| Compound | Symmetry | System | Functional | Volume [Å³/atom] | experiment |
|---|---|---|---|---|---|
| hexagonal Cu3Nb2Hf2 | #191 | spin-paired calculation | r²SCAN | 16.1 | - |
| orthorhombic VAu2Sb | #59 | - | r2SCAN+rVV10 | 18.8 | - |
| orthorhombic Ru3W | #25 | - | r²SCAN | 14.1 | - |
| monoclinic SnNi3O5 | #15 | - | r2SCAN+U+rVV10 | 10.6 | - |
| monoclinic TiCaP2O6 | #4 | - | r2SCAN+U | 12.8 | - |
| hexagonal Nb3As4 | #194 | - | r2SCAN+rVV10 | 18.5 | - |
| orthorhombic Ag2NiZr | #63 | - | r²SCAN | 16.9 | - |
| NiSO4 | Pnma | - | r2SCAN+U | 11.0 | NiSO4 (Cmcm): volume 10.68 Å³/atom (diffraction) |
| monoclinic SnCuV2 | #12 | - | r²SCAN | 15.2 | - |
| MoZn5 | Cmmm | - | r²SCAN | 14.0 | - |
| CaCN2 | R-3m | - | r²SCAN | 14.5 | volume 14.54 Å³/atom (diffraction) |
| monoclinic IrP2O5 | #8 | - | r2SCAN+rVV10 | 12.6 | - |
| monoclinic Ni2CoGe2 | #12 | - | r²SCAN | 12.8 | - |
| triclinic Ti7Fe17O32 | #1 | - | r2SCAN+U | 11.1 | - |
| triclinic NbMg | #2 | - | r²SCAN | 20.3 | - |
| Zn2BeO3 | C2/c | - | r²SCAN | 10.5 | - |
| Rb2CuVO4 | P21/c | - | r²SCAN | 18.2 | - |
| tetragonal Fe4WB2P | #140 | - | r²SCAN | 10.5 | - |
| CuMgV2O6 | P21/c | - | r2SCAN+U | 11.0 | - |
| cubic Li3CsGe4 | #215 | - | r²SCAN | 32.9 | - |
| orthorhombic Hf2GeN4 | #62 | - | HSE06 | 12.5 | - |
| Ni3Mo7O20 | Cmmm | - | r2SCAN+U | 11.0 | - |
| trigonal Ru3Co | #164 | - | r²SCAN | 12.9 | - |
| cubic Sr2GeS4 | #227 | - | r²SCAN | 26.2 | - |